DFT results

formula; symmetry; system; method; remark; theoretical min. direct gap [eV]; expt.
Al3P2As; Imm2, No. 44; uniaxial strain ε = +1% along [001]; AM05; -; 1.532; -
BaSrTi2O6 (barium strontium titanium oxide); Fm-3m, No. 225; under biaxial strain of +1% in the (001) plane; GLLB-SC; -; 3.736; BaSrTi2O6 (alloy, Pm-3m): smallest direct gap 3.96 eV (film, optical transmittance)
WMoSe4 (tungsten molybdenum selenide); P-6m2, No. 187; under biaxial strain of +2% in the (0001) plane; HSE06@PBE; doubtful: the k-points may have missed a band edge, or a crossing of bands; 1.717; unstrained WMoSe4 (alloy, P63/mmc): smallest direct gap 1.6 eV (80 K, reflectance)
In3AlPAs3; R3m, No. 160; under biaxial strain of -0.75% in the (0001) plane; DFT-LDA; -; 0.296; -
MoSeTe; -; two-dimensional crystal; HSE; -; 1.926; -
PbTiO3 (lead titanium oxide); R3m, No. 160; -; GW (G0W0@PBE); -; 3.772; -
Sn2SSe; Pmn21, No. 31; uniaxial strain ε = +0.5% along [001]; vdW-DF-C09; -; 0.843; -
Li4Br3Cl; Pm-3m, No. 221; -; HSE06@PBE; -; 6.326; -